{"formula": "WS2 (tungsten sulfide)", "sg": "P6_3/mmc, hexagonal", "case": "isolated sheet, 2 layers thick", "xc": "PBE+D3(BJ)", "conduction band minimum below the vacuum level [eV]": 3.91, "experiment": "WS2 (R3m): electron affinity = 3.62 eV (film, 1 layer, inverse photoemission with UPS)"}
{"formula": "Ti2AlC MAX phase", "sg": "P63/mmc", "xc": "DFT-PBE", "average volume per atom [Å³ per atom]": 14.0}
{"formula": "Cr2F5 (chromium fluoride)", "sg": "C2/c, monoclinic", "case": "substitutional Mn impurity at the Cr site (6-fold site), 1 out of 8", "xc": "DFT-PBE", "total magnetic moment per cell [μ_B]": 29, "largest local magnetic moment (spin contribution) [μ_B]": 4.873}
{"formula": "PdNiSi2 (palladium nickel silicide)", "sg": "P2_1/m, monoclinic", "case": "(010) face, slab thickness = 5.1 Å", "xc": "DFT-PBEsol", "work function [eV]": 4.62}
{"formula": "LiMgAs (lithium magnesium arsenide)", "sg": "P4/nmm, tetragonal", "case": "(100) face, slab thickness = 11.8 Å", "xc": "DFT-HSE06", "IP [eV]": 3.81}
{"formula": "HgZnTe2 (mercury zinc telluride)", "sg": "R3m, rhombohedral", "case": "(11-20) face, slab thickness = 4.4 Å", "xc": "DFT (LDA)", "conduction band minimum below the vacuum level [eV]": 3.73}
{"formula": "L12 AuCu3", "sg": "Pm-3m, cubic", "xc": "PET-MAD-S 1.6 (machine-learned potential)", "average volume per atom [Å³ per atom]": 13.1, "experiment": "volume = 13.08 Å³/atom (diffraction)"}
{"formula": "K-Mg-Ga compound K2Mg3Ga3", "sg": "R3m, rhombohedral", "xc": "DFT-PBEsol", "near-Fermi-level density of states (DOS, window half-width ≈ 0.4 eV) [states/eV per atom]": 0.319}
{"formula": "GeO4Si", "sg": "Cmmm, orthorhombic", "case": "(010) face, slab thickness = 15.3 Å", "xc": "MS2", "IP [eV]": 7.89}
{"formula": "Al2InNP2", "sg": "P3m1, trigonal", "case": "(11-20) face, slab thickness = 5.6 Å", "xc": "DFT-PBE", "mean NN distance [Å]": 2.179, "slab thickness between the outermost nuclei [Å]": 4.727, "minimum interatomic distance [Å]": 1.868}
{"formula": "Cl2N2NbSb", "sg": "R3m, rhombohedral", "case": "isolated sheet, 2 layers thick", "xc": "DFT-PBE", "remark": "doubtful", "work function [eV]": 6.29}
{"formula": "BiBrCdS2", "sg": "C2/m, monoclinic", "case": "neutral Bi vacancy, 30-atom supercell", "xc": "r2SCAN+D3(BJ)", "calculated largest Eg near the Fermi energy [eV]": 1.751, "calculated occupied-unoccupied gap [eV]": 0.000}